monoclinic Ga2Al2P3As (010) surface [Cm], d_slab = 5.9 Å by HSE06@PBE -> calculated minimum direct energy gap 1.184 eV
orthorhombic boron monoarsenide (BAs) [Fmm2], isolated sheet, layer count 1 by HSE06 -> calculated minimum direct energy gap 1.204 eV [lab value: bulk BAs (zinc blende, F-43m): smallest direct gap = 4.12 eV (300 K, spectroscopic ellipsometry)]
zinc-blende SiGe (110) surface, 7.9-Å-thick slab passivated with hydrogen by LDA -> calculated minimum direct energy gap 1.274 eV
LiPS3 [C2/m], (110) surface, 5.6 Å film by PBE0@PBE -> calculated minimum direct energy gap 3.985 eV
In3PAs2 [P3m1], (11-20) surface, 8.6 Å film by HSE06 -> calculated minimum direct energy gap 1.562 eV [lab value: bulk In3PAs2 (alloy, F-43m): band gap = 0.7 eV (0 K, transmission edge and photoluminescence)]
Ga3PAs2 [P63mc], (10-10) surface, 6.8 Å film by RPBE -> calculated minimum direct energy gap 1.261 eV
rhombohedral RbLuOS (11-20) surface [R3m], d_slab = 7.4 Å by HSE06@PBE -> calculated minimum direct energy gap 3.443 eV
orthorhombic Sn3ZnO4 [Pmm2] by LDA -> calculated minimum direct energy gap 1.647 eV
hexagonal boron nitride (BN) [P-6m2], isolated sheet, layer count 1 by LDA -> calculated minimum direct energy gap 4.538 eV [lab value: BN (hexagonal (layered), P63/mmc): smallest direct gap = 6.42 eV (film, 300 K, photocurrent excitation spectroscopy)]
tetragonal In5P2As2Sb (100) surface [I-4m2], d_slab = 4.3 Å by revTPSS -> calculated minimum direct energy gap 1.249 eV
trigonal Al2BAs3 (11-20) surface [P3m1], d_slab = 7.7 Å by HSE06 -> calculated minimum direct energy gap 1.609 eV
monoclinic gallium sesquioxide (100) surface, d_slab = 17.9 Å by PBEsol -> calculated minimum direct energy gap 2.272 eV [lab value: bulk Ga2O3 (β, monoclinic, C2/m): smallest direct gap = 4.76 eV]
1T-hafnium(IV) selenide, isolated sheet, layer count 1 by PBE -> calculated minimum direct energy gap 1.507 eV [lab value: bulk HfSe2 (1T, P-3m1): smallest direct gap = 2.02 eV (reflectivity)]
gallium monophosphide (GaP), (110) surface, d_slab = 9.6 Å by GLLB-SC -> calculated minimum direct energy gap 2.507 eV [lab value: bulk GaP (F-43m): smallest direct gap = 2.78 eV (298 K, at zone centre)]
hexagonal TiSiC2 (11-20) surface [P63mc], d_slab = 6.5 Å by PBE -> calculated minimum direct energy gap 0.845 eV
monoclinic Sn2S3Se [Cm], isolated sheet, thickness of 2 layers by r²SCAN -> calculated minimum direct energy gap 1.355 eV
monoclinic Bi2InSbS2Te4 [Pm], isolated sheet, thickness of 2 layers by LDA -> calculated minimum direct energy gap 0.602 eV
orthorhombic MgGeN2 [Pna21], (010) surface, 16.6 Å film by PBE0@PBE -> calculated minimum direct energy gap 4.268 eV [lab value: MgGeN2 (Pna21): band gap = 4.28 eV (film, optical transmittance)]
orthorhombic GeSi5 [Imm2] by HSE06 -> calculated minimum direct energy gap 1.705 eV
CuPt-ordered InGaAs2 (11-20) surface [R3m], d_slab = 4.2 Å by PBE -> calculated minimum direct energy gap 1.717 eV [lab value: Ga0.5In0.5As (alloy, F-43m): band gap = 0.72 eV (polycrystal, 300 K, direct, n = 5e16 to 2.5e18 cm-3, photoconductivity)]
hexagonal In2SbI [P63mc] by LDA -> calculated minimum direct energy gap 0.898 eV
rhombohedral W4Se7S [R3m], isolated sheet, layer count 1 by LDA -> calculated minimum direct energy gap 1.630 eV
tetragonal Hg2MgSeTe2 (100) surface [I-4m2], d_slab = 6.9 Å by PBE -> calculated minimum direct energy gap 0.877 eV
rock-salt silver monochloride (110) surface, d_slab = 21.2 Å by HSE06 -> calculated minimum direct energy gap 2.507 eV [lab value: bulk AgCl (Fm-3m): smallest direct gap = 5.1 eV (roughly, at an unstated temperature, from the absorption edge)]
monoclinic ZrTiSeS5 [Pm], isolated sheet, layer count 1 by HSE06 -> calculated minimum direct energy gap 1.548 eV
MgPbO2 [P4/nmm] by vdW-DF-cx -> calculated minimum direct energy gap 1.922 eV
MgZn2S2Se [I-4m2] by GLLB-SC -> calculated minimum direct energy gap 3.371 eV
monoclinic W3S4Se2 [Cm] by HSE06+D3(BJ) -> calculated minimum direct energy gap 2.264 eV
monoclinic WMoS2Se2 [Cm], isolated sheet, layer count 1 by optB88-vdW -> calculated minimum direct energy gap 1.521 eV [lab value: WMoS2Se2 (alloy, P63/mmc): optical gap = 1.74 eV (nanostructure, UV-Vis absorbance)]
trigonal Te [P3121], (0001) surface, 6.0 Å film by HSE06 -> calculated minimum direct energy gap 1.422 eV [lab value: bulk Te (P3121): band gap = 0.32 eV (298 K)]
monoclinic Mg2ClBr3 [P2/m], isolated sheet, layer count 1 by HSE06@PBE -> calculated minimum direct energy gap 6.122 eV
ZnGaPS [R3m] by PBE -> calculated minimum direct energy gap 1.910 eV